First-principles data

crystal  space group  system  theory  result  experiment
SrNb4O6  P4/mmm  -  r2SCAN meta-GGA  shear modulus 119 GPa; tensile modulus 299 GPa  -
SrPdIn2  Cmcm  -  r2SCAN+rVV10  E_f -0.7 eV per atom  -
Y4Mg3In  R-3m  -  r2SCAN meta-GGA  shear modulus 31 GPa; tensile modulus 76 GPa  -
fluorite-type PtSn2  -  -  DFT-LDA  bulk modulus 114 GPa  -
Sc6FeTe2  P-62m  -  r2SCAN meta-GGA  calculated band gap E_g 0.0 eV  band gap 0 eV (a metal, no gap)
Cu2MnSiTe4  I-42m  (001) surface  r2SCAN meta-GGA  hydrogen adsorption energy calculated with the r²SCAN functional 0.45 eV; nitrogen adsorption energy calculated with the r²SCAN functional 2.15 eV; difference in adsorption energies (H minus N) at the r²SCAN level -1.70 eV  -
HfTi3N2  Amm2  -  r2SCAN meta-GGA  density 7.42 g cm⁻³; energy above the lowest-energy combination of other phases 30 meV/atom; crystal binding energy relative to isolated atoms 6.40 eV per atom; N(E_F) 0.45 per eV per atom  -
dry ice (CO2)  -  spin-restricted  r2SCAN+rVV10  E_f -1.4 eV per atom  -
Sc2CO(10-17)  R-3m  -  r2SCAN meta-GGA  surface formation energy 1.6 J/m2  -
ZnO  -  spin-restricted  r2SCAN meta-GGA  density 5.70 g cm⁻³; crystal binding energy relative to isolated atoms 3.77 eV per atom  ZnO (P63mc): cohesive energy 3.78 eV per atom (heats of formation); ZnO (hexagonal, P63mc): density 5.7 g/cm³ (293 K)
Ag2Cr3TaS8  R-3m  -  r2SCAN meta-GGA  average volume per atom 19 Å³/atom  -
Cu2MgGeSe4  I-4  -  r2SCAN meta-GGA  net magnetization 0.0 Bohr magnetons per atom  -